compound  space group  case  functional  theoretical direct band gap [eV]  measured
MgCdPb2P4  I-4, No. 82  -  HSE06  0.660  -
Mg3BN3 (magnesium boronitride)  P4/mmm, No. 123  under uniaxial strain of +2.4% in the [110] direction, other dimensions fixed  M06  2.485  -
LaAlCN2O2  P3m1, No. 156  -  vdW-DF3-opt1  2.982  -
HgInI  F-43m, No. 216  -  HSE06  2.447  -
Cs3Ag2Cl2Br3  I4/mmm, No. 139  ε_[110] = +1%, uniaxial  r²SCAN+SOC  3.023  -
Al2BPAs2  P3m1  +0.5% biaxial strain in the (0001) plane  HSE06  1.092  -
BePb3S4  C2/m, No. 12  -  r2SCAN  1.944  -
NaAcSeTe  R3m  -  HSE03  3.027  -
InPS4  I-4, No. 82  -  GLLB-SC  4.206  band gap 3.44 eV
A-type lanthanum sesquioxide  -  [1-100]–[0001] shear strain: +1.8%  sX-LDA  5.104  La2O3 (C-form, Ia-3): optical gap 5.6 eV (film, onset of strong absorption, UV absorption edge)
RbSnAs  R3m, No. 160  -  HSE06  0.858  -
tetragonal perovskite strontium hafnium oxide  -  (110) biaxial strain, ε_∥ = +1.5%, ε_⊥ = 0  revTPSS  4.083  SrHfO3 (Pnma): band gap 6.1 eV (film, spectroscopic ellipsometry)
WSSe  R3m, No. 160  P = 2 GPa  DD-RSH-CAM  2.258  WSSe (alloy, P63/mmc): optical gap 1.77 eV (1 layer, micro-photoluminescence peak)
chalcostibite CuSbS2  Pnma  -  LDA  0.931  smallest direct gap 1.41 eV (orthorhombic chalcostibite, powder, UV-VIS-NIR diffuse reflectance)
Li3AgCl4  R3m  +2% biaxial strain in the (0001) plane  DD-PBE0  6.079  -
GaAl2BN4  I-4  -2% biaxial strain in the (001) plane  HSE06  4.461  -